DFT results

MgSiO3 post-perovskite (Cmcm); DFT-r2SCAN; ΔE_f -2.87 eV/atom [measured: MgSiO3 (enstatite, Pbca): formation enthalpy -1548.9 kJ/mol (298 K)]
SrCo2Al9 (P6/mmm); DFT (LDA); D(E) averaged from about 0.4 eV below to about 0.4 eV above E_F 0.204 states/eV per atom
orthorhombic Mo₅Cr₃ (Cmmm); MACE-MPA-0 (machine-learned potential); volume per atom 14.2 Å3/atom
trigonal V₃S₅Se (P3m1); rev-vdW-DF2; D(E) averaged from about 0.2 eV below to about 0.2 eV above E_F 0.618 states/eV per atom; spin polarisation near the Fermi level -34.10 %; largest on-site spin moment 0.690 Bohr magnetons
cubic Ni₃CuO (Pm3̄m); DFT-r2SCAN; D(E) averaged from about 0.2 eV below to about 0.2 eV above E_F 0.843 states/eV per atom; Voigt–Reuss–Hill shear modulus 46.98 GPa; Hill-averaged Young's modulus 130.5 GPa; single-crystal elastic constant C11 330.9 GPa; single-crystal elastic constant C12 127.9 GPa; single-crystal elastic constant C44 26.41 GPa
monoclinic Y₂Ag₂In₃ (C2/m); DFT-r2SCAN; volume per atom 23.4 Å3/atom
monoclinic ordered Ca₀.₅Sr₀.₅O₂ (C2/m), under an applied pressure of 12 GPa; HSE06+BSE; E_b (lowest direct exciton) 1.850 eV; refractive index at 589 nm including excitonic effects 1.855
GaB2As2Sb (Imm2), +1% biaxial strain in the (100) plane, other dimensions held; DFT-HSE06; calculated energy gap 0.00 eV
L21 UNi₂In, under biaxial strain of +3.6% in the (001) plane; SevenNet-l3i5 (machine-learned potential) (remark: without LO-TO splitting); top zone-centre optical mode 164 cm-1
Ni5Cu (P-6m2); DFT-r2SCAN; single-crystal elastic constant C13 111.1 GPa; single-crystal elastic constant C33 357.4 GPa; single-crystal elastic constant C44 60.37 GPa; largest on-site spin moment 0.770 Bohr magnetons; ν (Hill average) 0.312; polycrystalline longitudinal sound velocity 5.743 km s⁻¹
rhombohedral BeCd₃S₂Se₂ (R3m); DFT-HSE06; calculated lowest direct bandgap 1.929 eV
trigonal TiPt₂S₃Se₃ (P3m1), keeping the HfPt₂S₃Se₃ lattice; r2SCAN+D3(BJ); single-crystal elastic constant C44 17.05 GPa; ν (Hill average) 0.194
trigonal Ti₃Nb₃CN₅ (P3m1); DFT-r2SCAN; D(E) averaged from about 0.4 eV below to about 0.4 eV above E_F 0.442 states/eV per atom
MgCrRh4Ga2 (P4/mmm); HISS; D(E) averaged from about 0.4 eV below to about 0.4 eV above E_F 0.204 states/eV per atom; largest on-site spin moment 3.230 Bohr magnetons
rhombohedral In₆WO₁₂ (R3̄), keeping the Tl₆WO₁₂ lattice; DFT-PBEsol; effective mass of electrons 0.20 m_0
tetragonal Zr₈W (I4/mmm); PET-OMAD-S (machine-learned potential) (remark: without LO-TO splitting); top zone-centre optical mode 176 cm-1
rhombohedral Mg₄CoPd₂Ag (R3̄m); PET-OMat-S (machine-learned potential) (remark: not the ground state); single-crystal elastic constant C44 19.55 GPa; ν (Hill average) 0.383; polycrystalline longitudinal sound velocity 4.157 km s⁻¹; aggregate shear-wave velocity V_S 1.812 km s⁻¹; Debye temperature Θ_D from the average sound velocity 240.7 K
LiHg2TlTe4 (Ama2); DFT-PBEsol; calculated density 6.894 g/cm^3; mean NN distance 2.754 angstrom; lattice parameter a 9.173 angstrom; b-axis lattice constant 9.163 angstrom; length of lattice vector c 12.87 angstrom
mitrofanovite Pt₃Te₄ (R3̄m), under an applied pressure of 1 GPa; DFT-r2SCAN; lattice parameter a 4.000 angstrom; length of lattice vector c 36.19 angstrom; calculated density 10.88 g/cm^3; mean NN distance 2.644 angstrom [measured: Pt3Te4 (trigonal layered mitrofanovite, R-3m) at ambient pressure: a = 3.99, c = 35.4 Å (single crystal, hexagonal setting, synchrotron X-ray diffraction)]
rhombohedral TlSbF₆ (thallium hexafluoroantimonate) (R3̄); PET-MAD-S 1.6 (machine-learned potential); Debye temperature Θ_D from the average sound velocity 177.6 K
rhombohedral ZnInBiTe (R3m); DFT-r2SCAN; volume per atom 33.7 Å3/atom
Cd2HgZnTe4 (Cm); Stillinger-Weber (force field) (remark: without LO-TO splitting); top zone-centre optical mode 256 cm-1
tetragonal HoSb₂O₄I (P4/mmm); MACE-MPA-0 (machine-learned potential); single-crystal elastic constant C44 22.86 GPa; ν (Hill average) 0.307; polycrystalline longitudinal sound velocity 4.356 km s⁻¹; aggregate shear-wave velocity V_S 2.300 km s⁻¹; Debye temperature Θ_D from the average sound velocity 295.5 K
rhombohedral Au₄SrAs₂ (R3̄m); DFT-PBEsol; ΔE_f -0.31 eV/atom
rhombohedral V₂Cr₃Fe (R3̄m); DFT-r2SCAN; calculated energy gap 0.00 eV
monoclinic Ag₂Sb₂MnSe₆ (C2/m); MACE-MPA-0 (machine-learned potential); lowest optical-branch frequency at the BZ center (negative for an imaginary mode) 38.82 cm-1
orthorhombic WNbPt₂ (Cmmm); DFT-PBEsol; D(E) averaged from about 0.2 eV below to about 0.2 eV above E_F 0.755 states/eV per atom; average Fermi velocity 4.225 10⁵ m/s; Voigt–Reuss–Hill shear modulus 144.2 GPa; Hill-averaged Young's modulus 371.5 GPa; ν (Hill average) 0.288; polycrystalline longitudinal sound velocity 5.194 km s⁻¹
SiCl3 (R-3), -0.8% biaxial strain in the (0001) plane; r2SCAN+rVV10; harmonic average of the effective mass of holes over crystal directions 2.572 m_0
monoclinic MgInF₅ (C2/c); MACE-MPA-0 (machine-learned potential); bulk elastic modulus 83 GPa
tetragonal Pb₂ZnF₆ (I4/mmm); DFT-r2SCAN; calculated energy gap 3.98 eV
AgZnCdTlS4 (Aem2); DFT-PBEsol; calculated energy gap 0.26 eV
Y2SnC (P63/mmc); DFT-r2SCAN; volume per atom 22.5 Å3/atom